Computed values

## Tb2Au2Sn (space group P4/mbm, tetragonal)
DFT (r2SCAN) results
average Bader volume of Tb: 17.1 Å^3
average Bader volume of Au: 26.8 Å^3
average Bader volume of Sn: 29.5 Å^3

## Y5Ge3O (space group P6_3/mcm, hexagonal)
DFT (r2SCAN) results
reflectivity at 450 nm: 42 %
reflectivity at 550 nm: 41 %
reflectivity at 633 nm: 39 %
reflectivity at 650 nm: 38 %

## ZrTi4Ga2 (space group Cmmm)
DFT (r2SCAN) results
4d-projected electron count per Zr site in the occupied bands: 3.0
mean energy of the filled zirconium 4d states measured from the Fermi level: -1.44 eV
3d-projected electron count per Ti site in the occupied bands: 2.9
mean energy of the filled titanium 3d states measured from the Fermi level: -1.16 eV
4s-projected electron count per Ga site in the occupied bands: 1.1
mean energy of the filled gallium 4s states measured from the Fermi level: -6.70 eV

## CoNiPdPt (space group I-4m2, tetragonal)
DFT (r2SCAN) results
reflectivity at 450 nm: 68 %
reflectivity at 550 nm: 70 %
reflectivity at 633 nm: 68 %
reflectivity at 650 nm: 68 %

## Li2Cd2TeO6 (space group C2/m)
r2SCAN with spin–orbit coupling results
r2SCAN+SOC band gap: 2.34 eV

## Zr3Co2Pd (space group P4/mmm, tetragonal)
DFT (r2SCAN) results
reflectivity at 450 nm: 41 %
reflectivity at 550 nm: 48 %
reflectivity at 633 nm: 50 %
reflectivity at 650 nm: 50 %

## CsV2OS2 (space group P4/mmm, tetragonal)
DFT (r2SCAN) results
remark: metallic, and in good metals electrons carry most of the heat
Pugh's ratio B/G: 1.43
longitudinal sound velocity: 5.14 km/s
transverse wave speed c_T: 3.09 km/s
mean acoustic wave velocity: 3.42 km/s
T_Debye: 376 K
lower limit of lattice thermal conductivity: 0.86 W/(m K)

## Mg2GeTe4 (space group Pnma, orthorhombic)
r2SCAN+rVV10 shifted to the HSE06 gap results
long-wavelength refractive index: 2.89
clamped-ion dielectric permittivity ε(∞): 8.38
n at 589 nm: 3.44
birefringence Δn at long wavelengths: 0.233
589 nm birefringence: 0.619
direct optical absorption onset E_onset at 1 μm⁻¹: 1.73 eV

## C21H13N3O2 (space group P-1, triclinic)
r2SCAN+rVV10 results
average Bader volume of C: 9.9 Å^3
average Bader volume of H: 6.6 Å^3
average Bader volume of O: 17.1 Å^3
average Bader volume of N: 11.6 Å^3

## RbKLiAlF6 (space group R-3m)
DFT (r2SCAN) results
2p-projected electron count per F site in the occupied bands: 5.8
DOS-weighted average of E − E_VBM over occupied F 2p states: -1.39 eV

## Ca2AlGe2 (space group P4/mbm)
DFT (r2SCAN) results
imaginary part of the interband dielectric function at 3 eV: 19
imaginary part of the interband dielectric function at 5 eV: 5.3

## zinc telluride (space group P6_422, hexagonal)
r2SCAN+rVV10 results
K_0: 57 GPa
measured: ZnTe (F-43m): bulk modulus = 51 GPa

## La3Ru2Pd (space group P4/mmm, tetragonal)
DFT (r2SCAN) results
lanthanum 5d density of states at the Fermi energy per eV per lanthanum atom: 0.25
lanthanum 4f density of states at the Fermi energy per eV per lanthanum atom: 0.039
ruthenium 4d density of states at the Fermi energy per eV per ruthenium atom: 0.48
palladium 4d density of states at the Fermi energy per eV per palladium atom: 0.10

## C4H13NO6P2Zn (space group P-1, triclinic)
r2SCAN+rVV10 results
44 component of the elastic stiffness tensor in Voigt notation: 22.0 GPa
55 component of the elastic stiffness tensor in Voigt notation: 8.1 GPa
66 component of the elastic stiffness tensor in Voigt notation: 8.3 GPa
14 component of the elastic stiffness tensor in Voigt notation: -8.0 GPa
15 component of the elastic stiffness tensor in Voigt notation: 2.7 GPa
16 component of the elastic stiffness tensor in Voigt notation: -1.1 GPa

## BaMnBiF (space group P4/nmm, tetragonal)
r2SCAN+rVV10 results
ΔE to next VB (same spin): 0.00 eV

## Sc5Se5S2 (space group C2/m, monoclinic)
DFT (r2SCAN) results
σ_abs/V for a small spherical nanoparticle in water at λ = 400–700 nm: 3.9 μm²/μm³
σ_abs/V for a small spherical nanoparticle in water at λ = 700–1350 nm: 4.5 μm²/μm³